Calculated properties

At the r²SCAN level, TlCdAsTe3 (R3m) shows a V/N of 32.8 Å³/atom.
According to PBE, LiCdGaF6 (P-31c) has a V/N of 12.4 Å³/atom.
At the r²SCAN level, Ca2VN3 (C2/c) shows a V/N of 14.0 Å³/atom. Experimentally, it has a volume of 14.09 Å³/atom (293 K, diffraction).
At the r2SCAN+rVV10 level, cristobalite-type BAsO4 (I-4) shows a V/N of 11.2 Å³/atom. Measurements on it find a volume of 11.26 Å³/atom (diffraction).
At the r²SCAN level, Sn2Sb12P7 (P-3) shows a V/N of 26.6 Å³/atom.
At the r2SCAN+D4 level, PtPo2 (P-3m1) shows a V/N of 27.8 Å³/atom.
According to PBEsol, CaNiGa2 (Cmcm) has a V/N of 17.5 Å³/atom. When it is measured, the volume is 18.29 Å³/atom (293 K, diffraction).
At the r2SCAN+rVV10 level, CaCd2As2 (P-3m1) shows a V/N of 23.8 Å³/atom. As measured, it has a volume of 23.99 Å³/atom (diffraction).
At the PBEsol level, Sr3Ir4Ga4 (I-43m) shows a V/N of 20.9 Å³/atom.
At the r²SCAN level, Li2ZnH (R-3m) shows a V/N of 11.3 Å³/atom.
According to r²SCAN, SrZnOSe (P63mc) has a V/N of 20.7 Å³/atom.
At the r2SCAN+rVV10 level, Bi2Ni9S8 (P4/mmm) shows a V/N of 14.9 Å³/atom.
According to optB86b-vdW, AuCN (P6mm) has a V/N of 16.7 Å³/atom.
According to r²SCAN, La3Th (Pmmm) has a V/N of 35.5 Å³/atom.
According to r2SCAN+rVV10, LaRh2Si2 (I4/mmm) has a V/N of 17.4 Å³/atom.
At the r2SCAN+rVV10 level, CsSnF3 (R3m) shows a V/N of 21.8 Å³/atom. As measured, CsSnF3 (P21/c) has a volume of 22.72 Å³/atom (296 K, diffraction).